DFT results

Crystal & Space group & System & experiment & Theory & Remark & Result \\
\hline
Al3 Pt1 Rh1 Ru1 & Amm2, #38 & (001) plane strained biaxially by +3%, remaining dimensions unchanged & - & r2SCAN meta-GGA & - & lowest optical phonon at the zone centre (negative if imaginary) 97.79 cm⁻¹ \\
Cs1 Hg2 Li2 Rb1 Te4 & Cmm2, #35 & - & - & r2SCAN meta-GGA & - & lowest optical phonon at the zone centre (negative if imaginary) 25.02 cm⁻¹; mean electronic relative permittivity 5.032; long-wavelength refractive index (mean over directions) 2.243 \\
Ca2SnS3 & Immm & - & - & rev-vdW-DF2 & doubtful: the cell's symmetry or starting geometry may have kept it from a lower structure & hole mass (harmonic mean over directions) 0.317 m_e \\
MgIn2S4 & I-42m & - & - & r2SCAN+D3(BJ) & doubtful: it includes the strain energy of another functional's geometry & energy of formation -1.1 eV/atom \\
Pt6CuSb & Fm-3m & - & - & PET-OMat-S (machine-learned potential) & - & volume 16 Å³/atom \\
CdHgZn3S5 & R3m & - & - & PET-OMAD-S (machine-learned potential) & - & energy of formation -0.6 eV/atom \\
rhombohedral perovskite lanthanum gallate & - & at a pressure of 10 GPa & LaGaO3 (R-3c) at ambient pressure: volume 11.91 Å³/atom (diffraction) & r2SCAN meta-GGA & - & volume 11 Å³/atom \\
Mg3N2 & R-3c & - & Mg3N2 (Ia-3): band gap 2.8 eV & HSE06 hybrid DFT & - & computed smallest direct gap 2.321 eV \\
S1 Se1 Te2 Zn4 & Pmm2, #25 & - & - & PET-MAD-S 1.6 (machine-learned potential) & - & volume 21 Å³/atom \\
CsTl2I3 & P-3m1 & - & - & DFT (PBEsol) & - & hole mass (harmonic mean over directions) 0.987 m_e; shear modulus (Hill average) 6.09 GPa; Young's modulus (Hill average) 16.09 GPa; elastic constant C11 22.93 GPa; elastic constant C12 8.38 GPa \\
Be2Si2P3Sb & C2 & - & - & HSE06 hybrid DFT & - & mean electron mass 0.28 m_e \\
Al6 As5 P1 & P3m1, #156 & - & - & DFT (PBEsol) & - & energy of formation -0.5 eV/atom \\
V1 W1 & Fd3̄m, #227 & +1.5% isotropic strain within the (111) plane & - & PET-OMat-S (machine-learned potential) & without LO-TO splitting & top optical phonon 277 cm-1 \\
Al2 Cu1 Pt3 & P3m1, #156 & - & - & EAM (force field) & doubtful: it relaxed to a cell whose proportions differ from the given one's by over 8% & lowest optical phonon at the zone centre (negative if imaginary) 34.55 cm⁻¹ \\
Mn2RhB2 & Cmmm & +1.5% shear strain between [010] and [001] & - & HSE06 hybrid DFT & - & net moment 1.6 μB/atom \\
Co1 Fe3 Nb2 & R3̄m, #166 & - & - & r2SCAN meta-GGA & doubtful; without LO-TO splitting & top optical phonon 389 cm-1 \\
Hg1 Mg1 Se4 Zn2 & P4̄m2, #115 & -4.5% isotropic strain within the (001) plane & - & WC & without LO-TO splitting & top optical phonon 356 cm-1 \\
LaScO2S & P4mm & - & - & DFT (PBEsol) & - & volume 18 Å³/atom \\
Be1 K1 Sb1 & P6̄m2, #187 & - & - & MN12-L & - & mean electron mass 0.48 m_e \\
CaLa2ZrO6 & R3 & - & - & r2SCAN meta-GGA & - & volume 15 Å³/atom \\
TaNiGa & P-6m2 & - & - & MACE-MPA-0 (machine-learned potential) & - & elastic constant C44 84.45 GPa; Poisson's ratio (Hill average) 0.323; longitudinal speed of sound in a polycrystal 5.012 km/s; transverse speed of sound in a polycrystal 2.565 km/s; elastic Debye temperature 352.4 K \\
SrHfV2O8 & P-3m1 & - & - & DFT (PBEsol) & - & mean electron mass 1.18 m_e \\
scheelite-type strontium molybdate & - & +1.5% isotropic strain within the (100) plane & unstrained SrMoO4 (scheelite, I41/a): refractive index 1.94 (single crystal) & r2SCAN meta-GGA & - & lowest optical phonon at the zone centre (negative if imaginary) 94.27 cm⁻¹; mean electronic relative permittivity 3.417; long-wavelength refractive index (mean over directions) 1.849 \\
Ag1 Bi2 Sc3 Se8 & R3m, #160 & - & - & DFT (PBEsol) & - & hole mass (harmonic mean over directions) 0.583 m_e; shear modulus (Hill average) 11.84 GPa; Young's modulus (Hill average) 33.19 GPa; elastic constant C11 73.19 GPa; elastic constant C12 42.14 GPa \\